{"compound": "orthorhombic CuCoMnGe2", "space_group": "Pmma", "method": "DFT (r2SCAN)", "E_f [eV atom⁻¹]": -0.1}
{"compound": "cubic silver tetracyanoborate (AgBC4N4)", "space_group": "P-43m", "method": "DFT (r2SCAN)", "E_f [eV atom⁻¹]": 0.3}
{"compound": "orthorhombic PdB", "space_group": "Cmcm", "method": "DFT (r2SCAN)", "E_f [eV atom⁻¹]": 0.0}
{"compound": "triclinic SiClF2", "space_group": "P-1", "method": "r2SCAN+rVV10", "E_f [eV atom⁻¹]": -2.6}
{"compound": "orthorhombic Bi3Ni3Hf2", "space_group": "Imm2", "method": "DFT (r2SCAN)", "E_f [eV atom⁻¹]": -0.3}
{"compound": "monoclinic Be2NaCsCl6", "space_group": "C2/c", "method": "r2SCAN+rVV10", "E_f [eV atom⁻¹]": -1.9}
{"compound": "tetragonal HgAgTlI4", "space_group": "I-4", "method": "hybrid DFT (HSE06)", "E_f [eV atom⁻¹]": -0.5}
{"compound": "orthorhombic SrBa3B8S16", "space_group": "P222", "method": "DFT (r2SCAN)", "E_f [eV atom⁻¹]": -1.1}
{"compound": "hexagonal Al2B3O6N", "space_group": "P6_3mc", "method": "DFT (r2SCAN)", "E_f [eV atom⁻¹]": -2.6}
{"compound": "trigonal Pb2HgP2", "space_group": "P-3m1", "method": "r2SCAN+rVV10", "E_f [eV atom⁻¹]": 0.1}
{"compound": "LaBe2Al", "space_group": "Cmmm", "method": "DFT (r2SCAN)", "E_f [eV atom⁻¹]": 0.1}
{"compound": "cubic magnesium silicide (Mg2Si)", "space_group": "Fm-3m", "experiment": "formation enthalpy = -67 kJ/mol", "method": "hybrid DFT (HSE06)", "E_f [eV atom⁻¹]": -0.2}
{"compound": "SiS2-type beryllium chloride", "experiment": "formation enthalpy = -494 kJ/mol (SiS2 type)", "method": "r2SCAN+D3", "E_f [eV atom⁻¹]": -1.7}
{"compound": "rhombohedral Ga2MgGeO6", "space_group": "R3", "method": "DFT (r2SCAN)", "E_f [eV atom⁻¹]": -2.2}
{"compound": "orthorhombic AuLiK2S2", "space_group": "Cccm", "method": "r2SCAN+rVV10", "E_f [eV atom⁻¹]": -1.1}
{"compound": "tetragonal VCsTeO6", "space_group": "P4_1", "method": "DFT (r2SCAN)", "E_f [eV atom⁻¹]": -1.9}
{"compound": "orthorhombic ZnRb2Te2", "space_group": "Pmmn", "method": "r2SCAN+rVV10", "E_f [eV atom⁻¹]": -1.0}
{"compound": "trigonal MgYNaSb2", "space_group": "P3m1", "method": "r2SCAN+rVV10", "E_f [eV atom⁻¹]": -0.8}
{"compound": "half-Heusler LiMgBi", "space_group": "F-43m", "method": "DFT (r2SCAN)", "E_f [eV atom⁻¹]": -0.4}
{"compound": "PbO", "space_group": "Pmn21", "experiment": "PbO (α, red, tetragonal, P4/nmm): formation enthalpy = -218.99 kJ/mol (298.15 K)", "method": "r2SCAN+rVV10", "E_f [eV atom⁻¹]": -1.2}
{"compound": "tetragonal neodymium dititanate (Nd2Ti2O7)", "space_group": "I4/mmm", "method": "DFT (r2SCAN)", "E_f [eV atom⁻¹]": -3.4}
{"compound": "tetragonal CdRb2SiTe4", "space_group": "I-42m", "method": "r2SCAN+rVV10", "E_f [eV atom⁻¹]": -0.8}
{"compound": "monoclinic Sb2SiO5", "space_group": "P2_1/c", "method": "DFT-PBEsol", "E_f [eV atom⁻¹]": -1.9}
{"compound": "rock-salt magnesium telluride", "experiment": "MgTe (phase not stated): formation enthalpy = -50 kcal/mol (298 K)", "method": "r2SCAN+rVV10", "E_f [eV atom⁻¹]": -1.0}
{"compound": "trigonal zirconium monochloride (ZrCl)", "space_group": "P-3m1", "experiment": "ZrCl (R-3m): formation enthalpy = -63 kcal/mol, or -1.37 eV/atom (single crystal, 298.15 K)", "method": "rev-vdW-DF2", "E_f [eV atom⁻¹]": -1.4}
{"compound": "tetragonal FeTlSe2", "space_group": "I-4m2", "method": "DFT (r2SCAN)", "E_f [eV atom⁻¹]": -0.4}
{"compound": "Ba5Tl2In3Bi", "space_group": "P-6m2", "method": "DFT (r2SCAN)", "E_f [eV atom⁻¹]": -0.7}
{"compound": "rhombohedral K2MgSe2O6", "space_group": "R-3m", "method": "DFT (r2SCAN)", "E_f [eV atom⁻¹]": -1.7}
{"compound": "triclinic ReRbO2Cl4", "space_group": "P1", "method": "r2SCAN+rVV10", "E_f [eV atom⁻¹]": -1.5}
{"compound": "tetragonal GaCuPt2", "space_group": "P4/mmm", "method": "DFT-PBEsol", "E_f [eV atom⁻¹]": -0.4}
{"compound": "Pt5AlP", "space_group": "P4/mmm", "method": "DFT (r2SCAN)", "E_f [eV atom⁻¹]": -0.7}
{"compound": "ScTaSn", "space_group": "I4/mmm", "method": "DFT (r2SCAN)", "E_f [eV atom⁻¹]": -0.4}